Formula, Symmetry, Case, expt., Theory, Remark, Result
Al2Pt8Rh, "C2/m, #12", "(001)-oriented surface, 17.7 Å film", -, r2SCAN+SOC, doubtful: it includes the strain energy of another functional's geometry, γ_surf 1.90 J/m^2
VMnCsCl6, "P312, #149", -, -, PBEsol, -, "near-Fermi-level density of states (DOS, window half-width ≈ 0.4 eV) 0.465 states/eV per atom; spin polarization P close to the Fermi level 100 %; maximum local spin moment 4.352 μB"
Co3Ta, "I4/mmm, #139", "(100)-oriented surface, 7.2 Å film", -, HSE12s, doubtful, WF 4.18 eV
V6HfP4, "P-6m2, #187", "neutral vanadium-on-phosphorus antisite defect (9-fold site), 33-atom cell", -, HSE06, -, "near-Fermi-level density of states (DOS, window half-width ≈ 0.4 eV) 0.592 states/eV per atom"
Fe2BaSi2, "I4/mmm, #139", "(101)-oriented surface, 11.4 Å film", -, LDA, doubtful: it includes the strain energy of another functional's geometry, γ_surf 1.88 J/m^2
β-gallium selenide, "P63/mmc, #194", "titanium incorporated on the gallium sublattice (Ti_Ga), 1 in 16", undoped GaSe (P63/mmc): band gap 2.0 eV, HSE06+D3(BJ), doubtful, calculated max. energy gap near EF 0.779 eV
Mo3CrNb2, "R-3m, #166", -, -, HSE12s, -, calculated bandgap energy 0.00 eV
Al6PdLa2, "P-3m1, #164", "(10-10)-oriented surface, 15.7 Å film", -, PBEsol, -, WF 3.19 eV